DFT results

r²SCAN gives rutile-type ZrO2 (P42/mnm) (+3% biaxial strain in the (001) plane) a volume per atom of 13.4 Å³/atom. When unstrained ZrO2 (P21/c) is measured, the volume is 11.72 Å³/atom (diffraction).
LDA gives ZnGaAsS (R3m) a volume per atom of 20.5 Å³/atom.
SevenNet-0+D3(BJ) (machine-learned potential) gives BaPtO3 (P63mc, hexagonal) a volume per atom of 15.6 Å³/atom.
LDA gives SiTeS (I212121, orthorhombic) a volume per atom of 26.2 Å³/atom.
r2SCAN+D4 gives Li2CuAs (F-43m, cubic) a volume per atom of 12.9 Å³/atom.
PET-MAD-S 1.6 (machine-learned potential) predicts that Zn2C (P63/mmc) has a volume per atom of 13.8 Å³/atom.
MACE-MPA-0+D3(BJ) (machine-learned potential) predicts that Ba3SiO (Imma, orthorhombic) (under an applied pressure of 3 GPa) has a volume per atom of 28.5 Å³/atom.
GGA-PBEsol predicts that Li2GeSe2Te (Imm2) (+1.5% biaxial strain in the (001) plane) has a volume per atom of 25.4 Å³/atom.
MS2 predicts that BaRhAl4Si2 (P4/mmm, tetragonal) has a volume per atom of 18.7 Å³/atom.
HSE06 predicts that InAl5As3P3 (P3m1) has a volume per atom of 22.5 Å³/atom.
SevenNet-0 (machine-learned potential) predicts that PtNi4 (I4/m, tetragonal) (uniaxial strain ε = -1.5% along [110]) has a volume per atom of 11.8 Å³/atom.
HISS gives TiMnCoSn (F-43m, cubic) ((001)-plane biaxial strain: +3%) a volume per atom of 13.9 Å³/atom.